orthorhombic LiZrNbAg (space group Pmm2) was studied in DFT (r2SCAN), where its calculated energy gap equals 0.00 eV. orthorhombic SrHfO3 (space group Imma) was studied in hybrid DFT (HSE06), where its calculated energy gap equals 5.50 eV. Experimentally, SrHfO3 (cubic perovskite, Pm-3m) has a band gap of 6.1 eV. rhombohedral KNbO3 (space group R3m) was studied in GW (G0W0@LDA), where its calculated energy gap equals 4.04 eV. hexagonal PdPtP (space group P-62m) was studied in DFT (PBEsol), where its calculated energy gap equals 0.00 eV. tetragonal SnCd3Se2Te2 (space group P4mm) (+1% biaxial strain in the (001) plane) was studied in r2SCAN+rVV10, where its calculated energy gap equals 0.00 eV. Within GW (G0W0@PBE), rhombohedral BaTiO3 (+3% biaxial strain in the (0001) plane) is found to have a calculated energy gap of 4.51 eV. In the lab, unstrained BaTiO3 (P4mm) shows a band gap of 3.1 eV (powder, diffuse reflectance). tetragonal V2O2Te (space group I41md) (at 15 GPa) was studied in LDA+U, where its calculated energy gap equals 0.00 eV. monoclinic YSc4N5 (space group C2/m) (+1% biaxial strain in the (001) plane) was studied in DFT (r2SCAN), where its calculated energy gap equals 0.37 eV. ScGa2AlO6 (space group Cm) (at 2.5 GPa) was studied in hybrid DFT (HSE06), where its calculated energy gap equals 4.61 eV. A nanosheet of SnSc2Se2Te2 was studied in hybrid DFT (HSE06), where its calculated energy gap equals 0.19 eV. Within PBE+rVV10L, trigonal Hf2MoCN2 (space group P3m1) (-1.5% biaxial strain in the (0001) plane) is found to have a calculated energy gap of 0.00 eV. Within PBE0@PBE, rhombohedral BiAlO3 (space group R3c) (-1% biaxial strain in the (0001) plane) is found to have a calculated energy gap of 4.86 eV.